r2SCAN gives NaSi2P3 (No. 36) (temperature: 300) a lattice contribution to the thermal conductivity at 300 K, maximized over direction (Boltzmann equation, r2SCAN functional) of 5.46 W/(m·K), an isotopically pure average lattice thermal conductivity at 300 K (r2SCAN, BTE) of 4.80 W/(m·K), a four-phonon (4ph) share of scattering among the phonons responsible for heat transport at 300 K from the Peierls–Boltzmann equation in r2SCAN of 13.9 %, a κ-weighted median phonon MFP (r2SCAN, BTE, 300 K) of 71.8 nm, a phononic thermal conductivity κ_ph parallel to the crystallographic a axis at 300 K from the BTE at the r2SCAN level of 4.12 W/(m·K) and a κ_L along b at 300 K (r2SCAN, phonon BTE) of 5.46 W/(m·K).
r2SCAN gives CaTe (No. 194) an atomic volume of 39.9 Å³/atom. In the lab, CaTe (Fm-3m) shows a volume of 31.93 Å³/atom (diffraction).